Calculated properties

Task: estimate the GFN1-xTB (tight binding) result for In₆P₅As (space group P3m1).
Answer: single-crystal elastic constant C44 18.09 GPa

Q: What does SevenNet-0 (machine-learned potential) give for InGa₅Sb₆ (space group R3)?
A: The single-crystal elastic constant C44 is 13.65 GPa, the Poisson's ratio (Voigt–Reuss–Hill average) is 0.334, the estimated Vickers hardness (empirical correlation) is 2.204 GPa, the longitudinal acoustic velocity (polycrystalline average) is 3.317 km/s, the shear sound speed (polycrystalline) is 1.657 km/s and the Debye temperature from elastic constants is 176.0 K.

Q: What does WC give for NbWSi (space group P-62m)?
A: The single-crystal elastic constant C44 is 146.8 GPa, the Poisson's ratio (Voigt–Reuss–Hill average) is 0.286, the longitudinal acoustic velocity (polycrystalline average) is 6.070 km/s, the shear sound speed (polycrystalline) is 3.323 km/s and the Debye temperature from elastic constants is 444.1 K.

Task: estimate the PET-OMat-S (machine-learned potential) result for CuNi₇C₂ (space group P4/mmm).
Answer: single-crystal elastic constant C44 37.08 GPa

Q: What does SevenNet-l3i5 (machine-learned potential) give for PtCo₂NiSi₈ (space group R3m)?
A: The single-crystal elastic constant C44 is 28.11 GPa, the Poisson's ratio (Voigt–Reuss–Hill average) is 0.413, the longitudinal acoustic velocity (polycrystalline average) is 5.684 km/s, the shear sound speed (polycrystalline) is 2.184 km/s and the Debye temperature from elastic constants is 308.6 K.

Q: What does PET-OMat-S (machine-learned potential) give for Pb₄S₂SeTe (space group P3m1)?
A: The single-crystal elastic constant C44 is 8.29 GPa, the Poisson's ratio (Voigt–Reuss–Hill average) is 0.397, the longitudinal acoustic velocity (polycrystalline average) is 2.537 km/s, the shear sound speed (polycrystalline) is 1.047 km/s and the Debye temperature from elastic constants is 105.3 K.

As measured, NbP (I41md) has a C44 of 109 GPa (tetragonal non-centrosymmetric, single crystal, 77 K, ultrasound pulse-echo).
Task: estimate the GGA-PBEsol result for niobium phosphide (NbP) (space group I4₁md).
Answer: single-crystal elastic constant C44 100.7 GPa, Poisson's ratio (Voigt–Reuss–Hill average) 0.269, longitudinal acoustic velocity (polycrystalline average) 7.270 km/s, shear sound speed (polycrystalline) 4.088 km/s and Debye temperature from elastic constants 542.6 K

Q: What does MACE-MPA-0 (machine-learned potential) give for IrCo₄Si₁₀ (space group I4/mmm)?
A: The single-crystal elastic constant C44 is 92.33 GPa.

Task: estimate the SevenNet-0 (machine-learned potential) result for WCo (space group P6̄m2) (cell parameters taken from WRu).
Answer: single-crystal elastic constant C44 9.92 GPa and Poisson's ratio (Voigt–Reuss–Hill average) 0.436

Task: estimate the PET-OMat-S (machine-learned potential) result for Fe₂PtCo (space group I4/mmm).
Answer: single-crystal elastic constant C44 201.7 GPa, Poisson's ratio (Voigt–Reuss–Hill average) 0.171, longitudinal acoustic velocity (polycrystalline average) 4.951 km/s, shear sound speed (polycrystalline) 3.119 km/s and Debye temperature from elastic constants 450.9 K

Q: What does Tersoff (force field) give for Ge₅Si₇ (space group P3m1)?
A: The single-crystal elastic constant C44 is 48.63 GPa.

Q: What does SevenNet-l3i5 (machine-learned potential) give for CaLaAlO4 (space group I4mm)?
A: The single-crystal elastic constant C44 is 89.17 GPa, the Poisson's ratio (Voigt–Reuss–Hill average) is 0.293, the longitudinal acoustic velocity (polycrystalline average) is 6.980 km/s, the shear sound speed (polycrystalline) is 3.776 km/s and the Debye temperature from elastic constants is 543.1 K.

Task: estimate the PET-OMat-S (machine-learned potential) result for CaLuB6C6 (space group R3m) (remark: doubtful: it relaxed to a cell whose proportions differ from the given one's by over 8%).
Answer: single-crystal elastic constant C44 45.92 GPa

Q: What does PET-OMAD-S (machine-learned potential) give for Ba₃Ge₂ (space group P4₃2₁2)?
A: The single-crystal elastic constant C44 is 20.62 GPa, the Poisson's ratio (Voigt–Reuss–Hill average) is 0.273, the longitudinal acoustic velocity (polycrystalline average) is 3.032 km/s, the shear sound speed (polycrystalline) is 1.695 km/s and the Debye temperature from elastic constants is 175.3 K.

Task: estimate the PET-OMat-S (machine-learned potential) result for Cu₂AuIn₂ (space group P3m1).
Answer: single-crystal elastic constant C44 22.92 GPa

Measurements on MgF2 (P42/mnm) find a C44 of 55.2 GPa (single crystal, 298 K, ultrasonic pulse).
Q: What does MACE-MPA-0 (machine-learned potential) give for rutile MgF2 (space group P42/mnm)?
A: The single-crystal elastic constant C44 is 54.83 GPa.

Task: estimate the PET-OMat-S (machine-learned potential) result for MoZrN2 (space group P4/mmm).
Answer: single-crystal elastic constant C44 45.83 GPa, Poisson's ratio (Voigt–Reuss–Hill average) 0.350, longitudinal acoustic velocity (polycrystalline average) 6.992 km/s, shear sound speed (polycrystalline) 3.358 km/s and Debye temperature from elastic constants 503.7 K

Q: What does MACE-MPA-0 (machine-learned potential) give for LaMnGa₂ (space group P4/mmm)?
A: The single-crystal elastic constant C44 is 36.94 GPa and the Poisson's ratio (Voigt–Reuss–Hill average) is 0.347.

Task: estimate the PET-MAD-S 1.6 (machine-learned potential) result for La₂I₃Br₃ (space group P6̄).
Answer: single-crystal elastic constant C44 22.29 GPa

Experiment gives Au (Fm-3m) a C44 of 42 GPa (cubic, single crystal, 296.5 K), a Poisson's ratio of 0.44 (polycrystal, 295 K), a longitudinal speed of sound of 3240 m/s (293 K, hard-drawn), a transverse speed of sound of 1.2 km/s (approximate) and a Debye temperature of 165 K (compiled low-temperature limit).
Task: estimate the r2SCAN meta-GGA result for Au (space group Fm-3m).
Answer: single-crystal elastic constant C44 27.03 GPa, Poisson's ratio (Voigt–Reuss–Hill average) 0.441, longitudinal acoustic velocity (polycrystalline average) 3.124 km/s, shear sound speed (polycrystalline) 1.013 km/s and Debye temperature from elastic constants 132.0 K

Q: What does MACE-MPA-0 (machine-learned potential) give for Mn3Pd2Ni2 (space group R3m) (remark: not the ground state)?
A: The single-crystal elastic constant C44 is 68.88 GPa.

Task: estimate the GGA-PBEsol result for NbFeP (space group F-43m).
Answer: single-crystal elastic constant C44 112.5 GPa, Poisson's ratio (Voigt–Reuss–Hill average) 0.288, longitudinal acoustic velocity (polycrystalline average) 7.288 km/s, shear sound speed (polycrystalline) 3.977 km/s and Debye temperature from elastic constants 549.7 K

Q: What does SevenNet-0 (machine-learned potential) give for zinc metasilicate (ZnSiO₃) (space group R32)?
A: The single-crystal elastic constant C44 is 67.70 GPa.

Q: What does MACE-MPA-0 (machine-learned potential) give for Cu₂MnTiS₄ (space group I4̄2m) (remark: not the ground state)?
A: The single-crystal elastic constant C44 is 23.99 GPa, the Poisson's ratio (Voigt–Reuss–Hill average) is 0.381, the longitudinal acoustic velocity (polycrystalline average) is 4.931 km/s, the shear sound speed (polycrystalline) is 2.159 km/s and the Debye temperature from elastic constants is 269.3 K.